First-principles data

1. Ni₃Rh₂ (I4/mmm, tetragonal): r²SCAN net magnetization 0.90 Bohr magnetons per atom
2. TaNb14Ga (P4/mmm): r²SCAN Fermi-level density of states 1.25 per eV per atom
3. YOAt (P4/nmm, tetragonal): r2SCAN+rVV10 hole effective mass mh* in the (001) plane 0.38 m_0, hole effective mass along [001] 4.3 m_0
4. Na₃MnOS₃ (Cmc2₁, orthorhombic): r²SCAN μ_Mn 1.52 μ_B, μ_O 0.05 μ_B
5. ScHf2Pd3 (Imma): r²SCAN ⟨q_Bader⟩(Sc) 1.56 e, ⟨q_Bader⟩(Hf) 1.66 e, ⟨q_Bader⟩(Pd) -1.62 e
6. RbK₂Cu₃Sb₂ (R3̄m, rhombohedral): r2SCAN+rVV10 Vzz(Sb) 1.58 ×10²¹ V/m², quadrupole asymmetry parameter for antimony 0.00, Sb NQCC (absolute value) 20.7 MHz, highest zero-field quadrupole resonance frequency of the Sb nuclei 6.21 MHz
7. LaZr₉O₂₀ (P1, triclinic): r²SCAN elastic modulus c24 31.2 GPa, elastic modulus c25 -1.1 GPa, elastic modulus c26 -23.7 GPa, elastic modulus c34 -19.0 GPa, elastic modulus c35 43.7 GPa, elastic modulus c36 -11.7 GPa
8. RbOsBr6 (R-3m): r2SCAN+rVV10 average spin moment per Os atom including induced moments 3 μ_B
9. δ-Er₂S₃: r²SCAN elastic modulus c11 143 GPa, elastic modulus c12 44.5 GPa, elastic modulus c13 59.2 GPa, elastic modulus c22 128 GPa, elastic modulus c23 45.6 GPa, elastic modulus c33 113 GPa
10. Na₆Ge₂S₇ (C2/c, monoclinic): r²SCAN atomic volume 23.0 Å³/atom; vs lab value: volume = 23.06 Å³/atom (diffraction)
11. La₂PdCu (Amm2, orthorhombic): r²SCAN Vzz(Pd) 7.40 ×10²¹ V/m², quadrupole asymmetry parameter for palladium 0.92, Pd NQCC (absolute value) 118 MHz, highest zero-field quadrupole resonance frequency of the Pd nuclei 31.7 MHz, Vzz(Cu) 2.89 ×10²¹ V/m², quadrupole asymmetry parameter for copper 0.87
12. ordered Ta₀.₀₆₂₅Nb₀.₉₃₇₅ (Cmmm, orthorhombic): r²SCAN absorption cross section per unit volume of a small sphere in water from 400 to 700 nm 13 μm²/μm³, absorption cross section per unit volume of a small sphere in water from 700 to 1350 nm 4.6 μm²/μm³
13. Sr₃ScP₃ (Pnma, orthorhombic): HSE06 theoretical bandgap energy 1.95 eV
14. (NH₄)₂PdCl₆ (P2₁/c, monoclinic): r2SCAN+rVV10 electron effective mass perpendicular to the ab plane 0.75 m_0, effective electron mass in the a direction 0.76 m_0, electron effective mass along the b axis 0.76 m_0
15. ZrSnSe₃S (Pmn2₁, orthorhombic): r2SCAN+rVV10 shifted to the HSE06 gap a-axis refractive index at 589 nm 4.67, RI at 589 nm (along b) 3.66, refractive index at 589 nm for light polarized along c 3.07
16. NZP-type CaHf₄(PO₄)₆: r²SCAN theoretical direct band gap deformation potential ∂Eg,dir/∂ln V -7.35 eV, K 90.1 GPa